DFT results

Task: estimate the PBE result for Ga$_{3}$AlP$_{3}$As (No. 8) (+1.6% biaxial strain in the (001) plane).
Answer: unit cell dimension a 7.993 Å, b-axis length 7.994 Å, cell parameter along the c axis 6.785 Å, density 3.829 g cm⁻³, mean nearest-neighbor separation 2.407 Å and smallest first-neighbour distance of aluminum 2.391 Å

Q: What does PBE give for CdMnTi$_{2}$O$_{6}$ (No. 146)?
A: The unit cell dimension a is 5.225 Å, the cell parameter along the c axis is 14.62 Å, the density is 5.176 g cm⁻³, the mean nearest-neighbor separation is 1.946 Å, the smallest first-neighbour distance of titanium is 1.884 Å and the longest center-to-vertex distance in the Ti coordination polyhedron is 2.126 Å.

Task: estimate the HSE06 result for a sheet of NiI2 (remark: not the ground state).
Answer: largest atomic spin magnetic moment 1.463 μB

Task: estimate the GFN1-xTB (tight binding) result for NbMoSe$_{4}$ (No. 187) (+0.75% biaxial strain in the (0001) plane) (remark: doubtful: it relaxed to a cell whose proportions differ from the given one's by over 8%).
Answer: atomic volume 19.0 A^3/atom

Q: What does optB88-vdW give for MoSeTe (No. 187)?
A: The calculated lowest direct bandgap is 0.413 eV.

Task: estimate the GFN1-xTB (tight binding) result for anatase titanium dioxide (-2% biaxial strain in the (110) plane) (remark: doubtful).
Answer: direction-averaged hole mass m$_{h}$ (harmonic mean) 1.415 m_0
In experiments on unstrained TiO2 (anatase, I41/amd), the hole mass is 0.8 m_e (298 K).

Task: estimate the LAK result for LaLuTaNbO$_{8}$ (No. 3) (+1% biaxial strain in the (010) plane).
Answer: direction-averaged hole mass m$_{h}$ (harmonic mean) 1.975 m_0

Q: What does PBE give for PbZn₃SeSTe₂ (Cm)?
A: The lowest zone-center optical phonon frequency (negative if imaginary) is 33.37 cm-1.

Task: estimate the MACE-MPA-0 (machine-learned potential) result for Zr$_{3}$CN$_{2}$ (No. 164).
Answer: shear modulus (VRH average) 161.5 GPa, Hill-averaged Young's modulus 401.1 GPa, elastic stiffness c11 468.1 GPa, elastic stiffness c12 150.4 GPa, elastic stiffness c13 159.2 GPa and elastic stiffness c33 454.1 GPa

Q: What does PBEsol give for WMo$_{3}$N$_{4}$ (No. 156) (P3m1 order with 6% unlike pairs) (remark: doubtful: it includes the strain energy of another functional's geometry)?
A: The energy relative to the P-6m2 ordering is -16.47 meV atom⁻¹.

Task: estimate the SevenNet-l3i5 (machine-learned potential) result for Pb5S2Se2Te (I-4m2).
Answer: lowest zone-center optical phonon frequency (negative if imaginary) -28.55 cm-1

Q: What does PBEsol give for Nb$_{2}$TiVO$_{8}$ (No. 8) (+1.5% uniaxial strain along [010])?
A: The net spin moment is 0.18 μ_B/atom.

Q: What does PBEsol give for Ru$_{3}$PtNi$_{3}$Ge$_{4}$ (No. 156) (-2.25% biaxial strain in the (0001) plane)?
A: The atomic volume is 13.5 A^3/atom.

Task: estimate the LDA result for a 2D sheet of Ge$_{4}$NH$_{4}$Cl (remark: doubtful).
Answer: CBM depth below vacuum 3.54 eV

Q: What does PBE give for Ni2MnSi (Fm-3m)?
A: The density of states N(E) averaged over approximately E$_{F}$ ± 0.2 eV is 0.687 states/eV per atom, the mean magnitude of the group velocity on the Fermi surface is 3.938 10⁵ m/s, the spin polarisation of the electronic states near the Fermi level is -28.70 % and the largest atomic spin magnetic moment is 3.216 μB.

Q: What does MACE-MPA-0 (machine-learned potential) give for Sc$_{3}$Zn$_{2}$InO$_{8}$ (No. 8) (+1% biaxial strain in the (010) plane)?
A: The atomic volume is 13.0 A^3/atom.

Q: What does GFN1-xTB (tight binding) give for 2H-tungsten diselenide (-1.2% biaxial strain in the (0001) plane)?
A: The calculated lowest direct bandgap is 2.123 eV.
In experiments on unstrained WSe2 (P63/mmc), the smallest direct gap is 1.62 eV (spectroscopic ellipsometry).

Task: estimate the PBEsol result for Al₄GaInN₆ (Cm) (under uniaxial strain of -1.5% in the [010] direction).
Answer: m$_{e}$* 0.25 m_0

Task: estimate the LDA result for Pt$_{3}$S$_{2}$Se$_{4}$ (No. 8) (+2% uniaxial strain along [001]).
Answer: density of states N(E) averaged over approximately E$_{F}$ ± 0.2 eV 0.198 states/eV per atom, strain energy per atom 1.526 meV atom⁻¹ and axial stress under uniaxial loading (tensile positive) 1.455 GPa

Q: What does LDA give for PF$_{4}$I (No. 129) (remark: doubtful)?
A: The direction-averaged hole mass m$_{h}$ (harmonic mean) is 1.428 m_0.

Q: What does PBEsol give for YScAl$_{2}$O$_{6}$ (No. 121)?
A: The unit cell dimension a is 5.142 Å, the cell parameter along the c axis is 7.297 Å, the density is 4.885 g cm⁻³ and the mean nearest-neighbor separation is 1.935 Å.

Q: What does HSE06@PBE give for a 2D sheet of SnGeS$_{2}$ (+0.75% uniaxial strain in its plane, at right angles to a shortest lattice vector)?
A: The IP is 5.09 eV.

Q: What does MACE-MPA-0 (machine-learned potential) give for CuNb$_{2}$MoCo$_{8}$ (No. 115)?
A: The formation enthalpy is -0.04 eV atom⁻¹.

Task: estimate the revPBE result for δ-tantalum nitride (No. 225).
Answer: density of states N(E) averaged over approximately E$_{F}$ ± 0.4 eV 0.393 states/eV per atom